Calculated properties

## orthorhombic nickel(II) sulfate (space group Cmcm, No. 63)
r²SCAN results
maximum local magnetic moment: 1.68 Bohr magnetons
Js: 0.00 T
energy advantage of parallel spin alignment over the best alternative arrangement: -16.4 meV per magnetic atom
experiment: ordered moment = 2.1 μB (CrVO4 type, for Ni, neutron diffraction)

## cubic Ti6ZnSb (space group Pm-3, No. 200)
r²SCAN results
ρ: 5.79 g cm⁻³
signed distance to the hull of all other phases (positive above): 26 meV per atom
atomization energy per atom: 4.28 eV/atom
N(EF): 0.94 per eV per atom

## orthorhombic K2Au3 (space group Immm, No. 71)
r²SCAN results
average volume per atom: 27.0 Å³/atom
experiment: volume = 27.04 Å³/atom (diffraction)

## rhombohedral Sc3GaO6 (space group R-3, No. 148)
HSE06 with spin-orbit coupling where it matters, at 300 K results
HSE06 electron DOS mass: 5.23 m0

## K3BN2 (space group P21/c)
HSE06 results
calculated Eg^dir: 2.77 eV

## rhombohedral Ba24Bi15O60(AsO4) (space group R3m, No. 160)
HSE06 results
calculated E_gap with SO coupling: 3.00 eV

## cubic AuZnGa (space group F-43m, No. 216)
r²SCAN results
ρ: 10.02 g cm⁻³
signed distance to the hull of all other phases (positive above): -1 meV per atom
atomization energy per atom: 2.79 eV/atom
N(EF): 0.32 per eV per atom

## monoclinic Ca2RhSi2 (space group C2/m, No. 12)
r²SCAN results
formation energy E_f of the most favorable swap defect between two different elements: 1.83 eV

## triclinic MgGe2B2O8 (space group P-1, No. 2)
r2SCAN+rVV10 results
net spin moment: 0.00 μB per atom

## tetragonal Hf3ZrO8 (space group I-42m, No. 121), neutral oxygen vacancy defect, oxygen chemical potential at its upper limit
r²SCAN results
formation enthalpy: 6.35 eV

## rhombohedral Mn3Fe2(0001) (space group R-3m, No. 166)
r²SCAN results
surface energy γ: 2.21 J m-2

## monoclinic SbTeSe3(113) (space group P2_1/m, No. 11)
r2SCAN+rVV10 results
workfunction: 5.00 eV

## monoclinic Hf3ZrN2(10-1) (space group Pm, No. 6)
the study of adsorption in HSE06 (starting from r2SCAN's structures) results
remark: on one of two sides that nearly tie
HSE06 ΔE_ads(H): -1.26 eV

## YMgCo2Ni2 (space group Imm2), (211) surface
r²SCAN results
surface energy γ: 1.73 J m-2

## monoclinic BaSn3O4(100) (space group P2_1/c, No. 14), slab: large
the study of adsorption in HSE06 (starting from r2SCAN+rVV10's structures) results
HSE06 ΔE_ads(H): 0.72 eV

## monoclinic Al8Te12S3 (space group C2/c, No. 15)
the study of doping limits (r2SCAN+rVV10, against HSE06's band edges) results
EC − EF at the n-type doping limit: 0.29 eV
E_pin(p-type) − E_VBM: -0.11 eV